According to PBEsol, Reuss's bound at 300 K, on the crystal relaxed again in that, diamond cubic Si [Fd-3m] has a bulk modulus B of 92 GPa. In experiments on Si (Fd-3m), the bulk modulus is 97.8 GPa.

According to MS2, rocksalt CsF has a bulk modulus B of 24 GPa. In the lab, CsF (Fm-3m) shows a bulk modulus of 23.5 GPa (rock-salt).

At the r2SCANh level, trigonal As$_2$Mn$_2$Sr [P$\bar{3}$m1, No. 164] shows a ΔE$_f$ of -1.01 eV per atom.

At the HSE06 with spin-orbit coupling level, orthorhombic F$_2$S$_3$SnSr$_2$ [Pnma, No. 62] (geometry: r2SCAN) shows a calculated smallest direct band-gap energy E$_g$,dir of 3.18 eV.

At the B3LYP level, Sb5O7I [P21/c] shows a volume per atom of 23.4 Å³ per atom. Measurements on it find a volume of 19.20 Å³/atom (diffraction).

According to BLYP, double perovskite Ba$_2$GdNbO$_6$ [I4/m, No. 87] has a magnetization M of 0.70 μB per atom.

According to RPBE, Nb2CAs MAX phase [P63/mmc] has a v$_L$ of 6.75 km/s, a v$_T$ of 3.89 km/s and a Debye temp. of 522 K. In experiments on it, the Debye temperature is 520 K (211 MAX phase, calorimetric).

According to DFT (LDA), orthorhombic CsGdTe$_3$Zn [Cmcm, No. 63] has a ΔE$_f$ of -1.10 eV per atom.

At the r2SCANh level, matlockite-type ClFSr shows a calculated smallest direct band-gap energy E$_g$,dir of 7.30 eV.

According to DFT-HSE06, RhAs3 [Im-3] has a bulk modulus B of 135 GPa. Experiment gives RhAs3 (Im-3) a bulk modulus of 130 GPa (skutterudite).

At the rev-vdW-DF2 level, ZrS3 [P21/m] shows a volume per atom of 20.8 Å³ per atom.

At the MS2 level, InCl3 [C2/m] shows a ΔE$_f$ of -1.19 eV per atom. In experiments on InCl3 (C2/m), the formation enthalpy is -128.4 kcal/mol (298 K).